Simulation summary

- Co2 Ge1 Mn1 in Fm3̄m, under 10 GPa: r2SCAN density of electronic states g(E) within roughly 0.2 eV on either side of the Fermi level 0.291 states/eV per atom, Fermi-surface average of vF 5.674 10⁵ m/s, spin polarization near EF 88.89 %, maximum local spin moment 3.177 μB [experiment: Co2 Ge1 Mn1 (Fm-3m) at ambient pressure: ordered moment = 3.25 μB (for Mn, XMCD)]
- D022 WNi₃: PBEsol density of electronic states g(E) within roughly 0.2 eV on either side of the Fermi level 0.677 states/eV per atom, Fermi-surface average of vF 3.133 10⁵ m/s, modulus of rigidity (Hill average) 113.4 GPa, Young's modulus (Voigt–Reuss–Hill average) 299.3 GPa, elastic stiffness constant C11 369.4 GPa, elastic stiffness constant C12 250.0 GPa
- Pt2Pd2Hg in Immm: r2SCAN-L density of electronic states g(E) within roughly 0.2 eV on either side of the Fermi level 1.149 states/eV per atom
- NbWS2Te2 in P3m1: BEEF-vdW density of electronic states g(E) within roughly 0.2 eV on either side of the Fermi level 0.631 states/eV per atom
- Mg1 Rh5 in P6̄2m: HSE06 density of electronic states g(E) within roughly 0.2 eV on either side of the Fermi level 0.593 states/eV per atom, modulus of rigidity (Hill average) 105.3 GPa, Young's modulus (Voigt–Reuss–Hill average) 272.5 GPa, elastic stiffness constant C11 381.6 GPa, elastic stiffness constant C12 146.1 GPa, elastic stiffness constant C13 128.9 GPa
- Cu1 Ga3 Y2 in Cm: LDA density of electronic states g(E) within roughly 0.2 eV on either side of the Fermi level 0.637 states/eV per atom
- zirconium monosulfide (ZrS) in P4/nmm: LDA (VWN) density of electronic states g(E) within roughly 0.2 eV on either side of the Fermi level 0.715 states/eV per atom
- Au4 Ge1 Mg2 Zr1 in P4/mmm: OFR2 density of electronic states g(E) within roughly 0.2 eV on either side of the Fermi level 0.388 states/eV per atom
- Hf3Ti2In in Cmmm, at 6 GPa: PBEsol density of electronic states g(E) within roughly 0.2 eV on either side of the Fermi level 1.202 states/eV per atom
- Hf3 S1 Se4 Te1 in P3m1, uniaxial strain ∥ [112̄0]: +1%: vdW-DF3-opt1 density of electronic states g(E) within roughly 0.2 eV on either side of the Fermi level 0.190 states/eV per atom
- Ru1 W2 in Cmmm: LDA density of electronic states g(E) within roughly 0.2 eV on either side of the Fermi level 0.811 states/eV per atom
- Ag1 In1 Zr1 in P6₃/mmc: rev-vdW-DF2 density of electronic states g(E) within roughly 0.2 eV on either side of the Fermi level 0.779 states/eV per atom
- Au5 Ti1 in P6̄2m, with the lattice vectors of ScAu₅: OFR2 (remark: doubtful: the average over energy may be far from the value at the Fermi level itself, and can even change the other way) density of electronic states g(E) within roughly 0.2 eV on either side of the Fermi level 0.694 states/eV per atom
- Bi4 Ga4 Hg1 Te1 in R3m, with the lattice vectors of HgGa₄Sb₄Te: HSE06 density of electronic states g(E) within roughly 0.2 eV on either side of the Fermi level 0.023 states/eV per atom
- La1 Pd2 Si1 in R3̄m, with the lattice vectors of LaPd₂Ga: LDA density of electronic states g(E) within roughly 0.2 eV on either side of the Fermi level 0.575 states/eV per atom, Fermi-surface average of vF 5.199 10⁵ m/s
- B11 TiCu, shear strain of +4.5% between the [100] and [001] directions: r2SCAN density of electronic states g(E) within roughly 0.2 eV on either side of the Fermi level 0.569 states/eV per atom, Fermi-surface average of vF 3.867 10⁵ m/s, strain energy per atom 8.014 meV/atom, shear stress σs 3.999 GPa